Simulation summary

L10 NiFe [P4/mmm] / EAM (force field) / volume: 10.3 A^3/atom; vs measured: volume = 11.49 Å³/atom (diffraction)
Si4Ge3C [P-43m, cubic] / GFN1-xTB (tight binding) / volume: 19.5 A^3/atom
GaInPAs [R3m, rhombohedral] / PET-OMat-S+D3(BJ) (machine-learned potential) / volume: 24.3 A^3/atom
TaW3Mo [Fmm2] / PBEsol / volume: 15.9 A^3/atom